Calculated properties

In the lab, RbF (Fm-3m) shows a band gap of 10.3 eV. With r2SCAN meta-GGA, we obtain for rock-salt rubidium fluoride a calculated direct gap E$_{g}$^dir of 6.48 eV.

With r2SCAN meta-GGA, we obtain for AlS<sub>5</sub>ScSr<sub>2</sub> [Cmc2<sub>1</sub>] a single-crystal elastic constant C11 of 124 GPa, a single-crystal elastic constant C12 of 29.5 GPa, a single-crystal elastic constant C13 of 31.0 GPa, a single-crystal elastic constant C22 of 72.7 GPa, a single-crystal elastic constant C23 of 41.3 GPa and a single-crystal elastic constant C33 of 71.7 GPa.